Calculated properties

Task: estimate the hybrid DFT (HSE06) result for gallium(II) sulfide (GaS) (#139).
Answer: density 4.726 g/cm³, mean distance to the nearest neighbour 2.308 Å, lattice constant a 3.759 Å, lattice constant c 10.12 Å and mean distance from the Ga site to its 6 nearest neighbours 2.580 Å
Experimentally, GaS (hexagonal (lamellar), P63/mmc) has a density of 3.86 g/cm³.

Task: estimate the DFT-LDA result for Sn6SSeTe4 (Cm) (on the lattice of Zn6SSeTe4).
Answer: density of states within about 0.4 eV of the Fermi level 0.367 states/eV per atom

Task: estimate the DFT (r2SCAN) result for VBa2O4 (#139).
Answer: lowest optical phonon at the zone centre (negative if imaginary) -104.1 cm⁻¹

Q: What does DFT-LDA give for AuTlSe (#63) (remark: doubtful: the gap is so narrow that the bands may be inverted)?
A: The electron effective mass is 0.20 electron masses.

Task: estimate the hybrid DFT (HSE06) result for Ni2CrCa5O8 (#123).
Answer: density of states within about 0.4 eV of the Fermi level 0.117 states/eV per atom, spin polarisation near the Fermi level -41.96 % and largest spin moment on one atom 2.803 μB

Task: estimate the PET-OMat-S (machine-learned potential) result for IrTa4 (#87).
Answer: formation energy -0.30 eV per atom

Q: What does DFT (PBEsol) give for Cs4BeAsP (R3m)?
A: The hole mass (harmonic mean over directions) is 1.062 m_e.

Q: What does DFT (PBEsol) give for VZrHf2N4 (#47) (pressurized to 12 GPa) (remark: doubtful: the cells may be in different spin or electronic states, so their differences needn't come from the stated change)?
A: The density of states within about 0.2 eV of the Fermi level is 0.463 states/eV per atom and the largest spin moment on one atom is 0.008 μB.

Task: estimate the SevenNet-0 (machine-learned potential) result for Cd2AgCe (#131).
Answer: volume 24.2 Å³ per atom

Q: What does SevenNet-l3i5 (machine-learned potential) give for CdRhSr2N (#123) (+1% [001] uniaxial strain)?
A: The energy relative to the unstrained cell is 0.699 meV/atom and the uniaxial stress, positive in tension is 0.943 GPa.

Task: estimate the WC result for AgCu2Al4 (Cmmm) (on the lattice of RhCu2Al4).
Answer: density of states within about 0.2 eV of the Fermi level 0.275 states/eV per atom

Q: What does DFT-LDA give for IrRu7W2 (#156)?
A: The density of states within about 0.2 eV of the Fermi level is 0.836 states/eV per atom.

Q: What does hybrid DFT (HSE06) give for Ag2LiRbSe2 (#12)?
A: The theoretical band gap is 2.91 eV.

Q: What does TPSS give for SnGeSTe (Pm) (-3% uniaxial strain along [010])?
A: The theoretical smallest direct gap is 0.860 eV.

Q: What does hybrid DFT (HSE06) give for AuSc3O6 (#2)?
A: The theoretical smallest direct gap is 3.641 eV.

Q: What does rVV10+SOC give for Co3MnSc2 (#164)?
A: The density of states within about 0.2 eV of the Fermi level is 0.453 states/eV per atom, the largest spin moment on one atom is 2.997 μB and the largest orbital moment on one atom, in size is 0.038 μB.

Q: What does r2SCAN+rVV10 give for ZrMoSi (P-62m)?
A: The volume is 16.7 Å³ per atom.

Task: estimate the DFT (PBEsol) result for Cu2NiIr (#12).
Answer: volume 11.9 Å³ per atom

Q: What does DFT (PBEsol) give for FeNaCs2Br6 (#225) (remark: not the ground state)?
A: The transverse speed of sound in a polycrystal is 1.521 km/s and the elastic Debye temperature is 159.5 K.

Task: estimate the hybrid DFT (HSE06) result for Ga5MgPt4 (#8) (-1% [001] uniaxial strain).
Answer: volume 16.5 Å³ per atom

Q: What does r2SCAN-L give for KTaO3 (Pm-3m)?
A: The theoretical smallest direct gap is 2.967 eV.
Experimentally, it has a smallest direct gap of 4.15 eV (295 K, spectroscopic ellipsometry).

Q: What does PET-MAD-S 1.6 (machine-learned potential) give for MoTaN2 (#25)?
A: The shear modulus (Hill average) is 139.1 GPa, the Young's modulus (Hill average) is 350.9 GPa, the Poisson's ratio (Hill average) is 0.261, the longitudinal speed of sound in a polycrystal is 5.956 km/s, the transverse speed of sound in a polycrystal is 3.387 km/s and the elastic Debye temperature is 512.9 K.

Q: What does DFT (PBEsol) give for Al3CoTi2 (#65)?
A: The density of states within about 0.2 eV of the Fermi level is 0.904 states/eV per atom, the spin polarisation near the Fermi level is -15.74 %, the largest spin moment on one atom is 0.752 μB, the magnetocrystalline anisotropy (positive for an easy axis) is 0.009 meV/atom, the magnetocrystalline anisotropy per volume (positive for an easy axis) is 0.104 MJ/m³ and the orbital moment of the most magnetic element is 0.057 μB.

Q: What does hybrid DFT (HSE06) give for ordered NaBr0.5I0.5 (#74)?
A: The volume is 30.4 Å³ per atom.

Task: estimate the r2SCAN50 result for Pb4STe3 (R3m).
Answer: theoretical band gap 2.76 eV

Q: What does r2SCAN+rVV10 give for Mn5B6 (Cmmm) (no spin)?
A: The density of states within about 0.4 eV of the Fermi level is 0.948 states/eV per atom.

Q: What does HLE16 give for BeCu2HfTe4 (I-4)?
A: The electron effective mass is 0.82 electron masses.

Task: estimate the DFT (PBEsol) result for Cr2MoNbN2 (#99) (biaxially strained by -1.5% in the (001) plane).
Answer: volume 10.4 Å³ per atom

Q: What does HSE12 give for BiIn5Au6 (#155) (+1.5% [1-100] uniaxial strain)?
A: The theoretical band gap is 0.00 eV.

Q: What does hybrid DFT (HSE06) give for GaLiK2F6 (#225) (pressurized to 5 GPa)?
A: The theoretical smallest direct gap is 9.289 eV.

Q: What does DFT (PBEsol) give for NbCa2N3 (#15) (using the Sr2NbN3 cell parameters) (remark: doubtful)?
A: The hole mass (harmonic mean over directions) is 1.745 m_e.

Task: estimate the DFT (PBEsol) result for NbHfBaNaO6 (#216).
Answer: shear modulus (Hill average) 104.3 GPa, Young's modulus (Hill average) 262.8 GPa, elastic constant C11 377.7 GPa, elastic constant C12 84.12 GPa and elastic constant C44 82.80 GPa